First-principles data

[r2SCAN+D3(BJ)-ATM] Zr2SiGeO8 [I-4m2]: V/N = 11 A^3/atom
[rVV10] Lu3ScC2F4 [Cm]: theoretical E_gap = 0.9 eV
[DFT-LDA] monoclinic ScAgIn [No. 6]: theoretical E_gap = 0.0 eV
[DFT (PBEsol)] orthorhombic AgBTeSe [No. 24]: V/N = 21 A^3/atom
[PET-MAD-S 1.6 (machine-learned potential)] trigonal FrRbAg2Te2 [No. 164], +2.25% shear, axes [11-20] and [1-100]: strain energy = 0.792 meV/atom, shear component of the stress tensor = 0.313 GPa
[PET-OMat-S (machine-learned potential)] hexagonal ScN [No. 187]: V/N = 12 A^3/atom; vs experiment: ScN (Fm-3m): volume 11.46 Å³/atom (diffraction)
[HSE06 hybrid DFT] Mg2PbZnSe4 [I-42m]: V/N = 28 A^3/atom
[DFT (PBEsol)] orthorhombic NbVIr2O8 [No. 71]: speed of sound (longitudinal, polycrystalline) = 6.696 km s⁻¹, S-wave velocity of the polycrystalline material = 3.208 km s⁻¹, elastic Debye temperature θ_D = 488.2 K
[HSE06 hybrid DFT] monoclinic BaSrTiTe4 [No. 11]: ρ = 4.987 g/cc, average nearest-neighbour interatomic distance = 2.824 Å, a = 7.596 Å, lattice constant b = 7.592 Å, length of lattice vector c = 9.503 Å, conventional unit cell angle β = 107.9 degrees
[BLYP] tetragonal KMgBN2 [No. 119]: theoretical smallest valence-to-conduction band gap at the same k-point = 1.328 eV
[HSE06 hybrid DFT] tetragonal Tl3RbS2 [No. 115], P = 0.5 GPa: minimum optical phonon frequency ω_min at the Γ point (imaginary modes negative) = -87.82 cm^-1
[MACE-MPA-0 (machine-learned potential)] monoclinic Ba2LaZrO6 [No. 12], -0.8% uniaxial strain parallel to [010] (remark: without LO-TO splitting): highest-frequency Γ mode without LO–TO splitting = 628 cm^-1